Simulation summary

Compound	Symmetry	Case	Method	Remark	Result	observed
tetragonal WAs	I4$_{1}$md	-	LDA	-	volume per atom 15.8 Å^3/atom	-
orthorhombic NiSb$_{2}$ (nickel diantimonide)	Pnnm	(010)-plane biaxial strain: +1.6%	PBEsol	without LO-TO splitting	ω$_{max}$(Γ) 240 cm⁻¹	-
tetragonal CoZnTe$_{2}$	P$\bar{4}$m2	(001)-plane biaxial strain: +3%	B3LYP	-	magnetic moment per atom 0.00 μB per atom	-
trigonal ZrTiS$_{2}$Se$_{2}$	P3m1	-	LDA	doubtful	Hill-averaged shear modulus G$_{H}$ 25.97 GPa; Hill Young's modulus E$_{H}$ 65.52 GPa; elastic constant C$_{11}$ 122.9 GPa; elastic constant C$_{12}$ 30.33 GPa; elastic constant C$_{13}$ 18.16 GPa; elastic constant C$_{33}$ 60.34 GPa	-
LuNiAs	Cmcm	-	PBE	-	magnetic moment per atom 0.00 μB per atom	-
monoclinic ordered Sn$_{0.4}$Si$_{0.6}$	C2/m	-	PET-OMat-S (machine-learned potential)	-	formation energy 0.12 eV atom⁻¹	-
BaFe2S3	Cmcm	+0.75% uniaxial strain along [100]	PBE	doubtful	volume per atom 20.3 Å^3/atom	unstrained BaFe2S3 (Cmcm): volume = 21.70 Å³/atom (diffraction)
monoclinic Ni$_{4}$Ag$_{3}$In$_{3}$	P2/m	(100)-plane biaxial strain: +0.75%	MACE-MPA-0 (machine-learned potential)	-	energy relative to the unstrained structure 1.011 meV per atom; mean in-plane stress σ$_{∥}$ (positive = tensile) 1.227 GPa	-
tetragonal Na$_{6}$MnO$_{5}$	I4mm	-	r²SCAN	-	maximum local spin moment 2.890 μB	-
trigonal ordered Cd$_{0.5}$Zn$_{0.5}$Se	P3m1	-	mBJ	-	calculated electronic band gap 2.17 eV	Cd0.5Zn0.5Se (alloy, F-43m): band gap = 2.1 eV (experimental value quoted from Adachi's 2009 compilation)
C54-titanium disilicide	-	-	PBEsol	-	volume per atom 13.8 Å^3/atom	volume = 14.14 Å³/atom (diffraction)
ScLuY2O6	I-42m	-	SCAN	-	calculated smallest direct gap 2.137 eV	-